At the PET-OMAD-S (machine-learned potential) level, Sc4In3N7 (R-3m) (R-3m order with 14% unlike pairs) shows a relative energy E_rel (reference: R3m ordering) of -8.312 meV/atom.

At the PET-OMAD-S (machine-learned potential) level, B2 RuAl (Pm-3m) (-3% uniaxial strain along [001]) shows a lowest optical phonon frequency at Γ (imaginary shown as negative) of 317.5 cm^-1.

According to EAM (force field), L12-ordered Cu3Ag has a bulk elastic modulus of 146 GPa.

At the GGA-PBEsol level, O2-lithium cobalt dioxide (-0.75% (0001) biaxial strain) shows a calculated energy band gap of 1.0 eV.

According to GGA-PBEsol, VF3 (vanadium trifluoride) (R-3c, No. 167) has a magnetization M of 0.5 μB per atom.

At the GGA-PBE level, ordered Sn0.5Ge0.25Si0.25O2 (Cmm2, No. 35) (+2% (001) biaxial strain) shows an electron effective mass of 0.21 m0.

At the SCAN level, KHgSb (P63/mmc) shows a calculated energy band gap of 0.0 eV. As measured, it has a band gap of 0.2 eV (roughly, an indirect gap, at 10 K, by angle-resolved photoemission, on a single crystal).

At the HSE06+D3(BJ)-ATM level, ordered YSc1.5AlIn0.5N4 (Pmm2, No. 25) (+5.4% shear deformation between [100] and [010]) shows a calculated Eg^dir of 1.615 eV.

According to GW (G₀W₀@PBE), SiS2 (silicon(IV) sulfide) (P21/c, No. 14) has a calculated energy band gap of 4.3 eV.

According to r²SCAN, Co3 Cr4 Li1 O12 (Im-3, No. 204) has a maximum atom-resolved spin moment of 2.590 μB.

At the HSE06@PBE level, Sn3GeSe4 (Pm) (+0.5% biaxial strain in the (001) plane) shows a calculated Eg^dir of 1.430 eV.

According to rev-vdW-DF2, Hf3 Se2 Te6 W1 (P3m1, No. 156) (using the WMo3Se2Te6 cell parameters) has a mean NN distance of 2.769 Å and a mean bond length between the Hf site and its 6 nearest neighbours of 2.786 Å.

According to GGA-PBE, SnSi5C4Ge2 (P3m1) (-1.5% biaxial strain in the (10-10) plane) has a density of states within about 0.4 eV of the Fermi energy of 0.144 states/eV per atom and an average in-plane normal stress (+ tensile, − compressive) of -4.287 GPa.

According to GGA-PBE, antifluorite dimagnesium germanide has a calculated Eg^dir of 0.961 eV. Measurements on it find a smallest direct gap of 1.64 eV.

At the GGA-PBE level, MoMnCdAl9 (P-6m2) shows a density of states within about 0.4 eV of the Fermi energy of 0.488 states/eV per atom, a spin polarization near the Fermi level of -12.77 % and a maximum atom-resolved spin moment of 1.252 μB.

At the GGA-PBE level, Mg2SnTiO6 (P4mm) shows an electron effective mass of 0.58 m0.